First-principles data

magnesium indium selenide (MgIn2Se4) [R-3m, No. 166] | r2SCAN+rVV10 | lattice thermal conductivity in r2SCAN with dispersion forces at 300 K in the best direction: 8.9 W/(m K)
calcite-type gallium borate, (10-14) surface plane | r2SCAN | surface energy: 0.9 J/m2
InSn2Se4 [R-3m, No. 166] | optB86b-vdW | energy of formation: -0.5 eV/atom
KZnGa3P4 [P3m1] | r2SCAN | density: 3.77 g/cm³ | energy above competing phases: 40 meV/atom
CuAl3SiAs4Te [P1, No. 1], temperature: 300 | HSE06 | lattice thermal conductivity along c at 300 K by the Boltzmann equation in HSE06: 14.31 W/(m K)
GaAl3O6 [P-1] | Boltzmann equation in r2SCAN | share of the lattice thermal conductivity that is tunnelling between modes at 300 K by the Boltzmann equation in r2SCAN: 2.60 % | ratio of the best direction's lattice thermal conductivity to the worst's at 300 K by the Boltzmann equation in r2SCAN: 1.27 | lattice thermal conductivity in its worst direction at 300 K by the Boltzmann equation in r2SCAN: 19.24 W/(m K) | mean width of the phonons, as a share of their frequency, at 300 K by the Boltzmann equation in r2SCAN: 0.82 % | mean lattice thermal conductivity at 300 K by the Boltzmann equation in r2SCAN: 22.27 W/(m K) | mean lattice thermal conductivity in r2SCAN at 300 K in grains of 20 nm: 6.7 W/(m K)
TlYNi2O7 [Imma] | r2SCAN+U | volume: 11 Å³/atom
YNiSb [F-43m, No. 216], temperature: 300 | Boltzmann equation in the hybrid HSE06 | mean lattice thermal conductivity at 300 K by the Boltzmann equation in HSE06: 10.01 W/(m K) | lattice thermal conductivity in its worst direction at 300 K by the Boltzmann equation in HSE06: 10.01 W/(m K) | ratio of the best direction's lattice thermal conductivity to the worst's at 300 K by the Boltzmann equation in HSE06: 1.00 | mean width of the phonons, as a share of their frequency, at 300 K by the Boltzmann equation in HSE06: 0.67 % | share of the lattice thermal conductivity that is tunnelling between modes at 300 K by the Boltzmann equation in HSE06: 0.79 %; vs measured: thermal conductivity = 2.3 W/(m K) (300 K, lattice part)